Computed values

AlSrSi in P-6m2, hexagonal, indium dopant on an aluminum site, 1 in 8 by r²SCAN -> average DOS within approximately ±0.4 eV of the Fermi level 0.360 states/eV per atom
ordered W0.5Mo0.5Se2 in P-3m1, trigonal, niobium dopant on a tungsten site, 1 in 6 by PBE (remark: doubtful: it includes the strain energy of another functional's geometry) -> substitutional energy -0.84 eV
Mo2WS6 in Cm, monoclinic by PBE+D3(BJ) -> volume 17.2 Å³ per atom
ordered InTe0.5Se0.5 in R3m, rhombohedral, two-dimensional (2D) nanosheet, 3 layers by PBE+D3(BJ) (remark: doubtful) -> valence band maximum below the vacuum level 4.83 eV
ordered Ge2.5Si0.5C in P3m1, trigonal, gallium dopant on a germanium site (next to 3 Ge and 1 Si), 1 in 20 by LDA -> average DOS within approximately ±0.4 eV of the Fermi level 0.142 states/eV per atom
Al2Ga3InP6 in R3, rhombohedral, neutral gallium-on-phosphorus antisite (site 3 of 4), 24-atom cell by r2SCAN+rVV10 -> computed E_LUMO − E_HOMO 0.000 eV
demicheleite-(I) (BiSI) in Pnma, orthorhombic by PET-MAD-S 1.6 (machine-learned potential) -> E_form -0.59 eV per atom [experiment: formation enthalpy = -120 kJ/mol (at 298 K, by electromotive force measurements)]
Pt3TaS2Se6 in Pm, monoclinic, nitrogen dopant on a sulfur site (next to 2 Pt and 1 Ta), 1 in 6 by GFN1-xTB (tight binding) -> average DOS within approximately ±0.4 eV of the Fermi level 0.320 states/eV per atom
Ga2AlSc3N6 in C2/m, monoclinic by RPBE (remark: doubtful: it includes the strain energy of another functional's geometry) -> E_form -1.10 eV per atom
Zr3HfCN3 in R3m, rhombohedral, neutral nitrogen monovacancy (site 1 of 3), 32-atom cell, from the pure elements by MACE-MPA-0 (machine-learned potential) -> defect formation enthalpy ΔH_f 3.27 eV
Ti2TaHfGe4Si4 in C222, orthorhombic by PBEsol -> average DOS within approximately ±0.4 eV of the Fermi level 0.282 states/eV per atom, E_mix (ref. HfTiGe2Si2 and TaTiGe2Si2, both F222) -5.493 meV/atom
AuLa4LiO8 in Cmmm, orthorhombic, strontium dopant on a lanthanum site (site 2 of 2), 1 in 8 by PBEsol (remark: doubtful: the moment doesn't fit the electron count, so bands are partly filled on this k-mesh) -> computed largest energy gap near the Fermi level 1.702 eV, computed E_LUMO − E_HOMO 0.000 eV
TiNbC2 in P4/mmm, (110) surface, 4.4 Å film by WC (remark: doubtful: it includes the strain energy of another functional's geometry) -> surface energy per unit area 1.91 J m⁻²
ordered PtGe0.5Si0.5 in Pmn21, orthorhombic, (100)-oriented surface, 5.4 Å film by LDA -> average DOS within approximately ±0.2 eV of the Fermi level 0.426 states/eV per atom
Mo3ReS3Se2Te3 in Cm, monoclinic by r2SCAN+D3(BJ)-ATM (remark: doubtful: it includes the strain energy of another functional's geometry) -> E_form -0.54 eV per atom
WZ AlAs, neutral aluminum monovacancy, 36-atom cell by PBEsol -> mean outward displacement of first-shell atoms from the defect site -0.174 Å, maximum host-atom displacement 0.327 Å
CuMg6Sb in Amm2, orthorhombic, indium dopant on a magnesium site (next to 10 Mg and 2 Sb), 4.17% In by LDA -> average DOS within approximately ±0.4 eV of the Fermi level 0.355 states/eV per atom
Al5Pt2Ni2Ir in Cm, monoclinic by MACE-MPA-0 (machine-learned potential) -> E_form -0.77 eV per atom
FeSi-type RuGe, (001)-oriented surface, 7.3 Å film by HSE06 -> WF 4.66 eV
AlInAsSb in R3m, rhombohedral, (11-20)-oriented surface, 4.4 Å film by HSE03 -> valence band maximum below the vacuum level 5.48 eV
TaC in I4/mmm, tetragonal, neutral nitrogen interstitial, under -2% of biaxial strain in the (001) plane, 32-atom cell, from the pure elements by MACE-MPA-0 (machine-learned potential) -> defect formation enthalpy ΔH_f 3.30 eV
LiInO in P4/mmm, tetragonal, (110)-oriented surface, 8.3 Å film by PBE -> average DOS within approximately ±0.2 eV of the Fermi level 0.151 states/eV per atom
AgCd7 in Fm-3m, cubic by r²SCAN (remark: doubtful) -> mixing energy relative to Cd and Ag in the Fm-3m structure -9.099 meV/atom
Ti2HfSrBa2O9 in P3m1, trigonal by PBE -> volume 13.4 Å³ per atom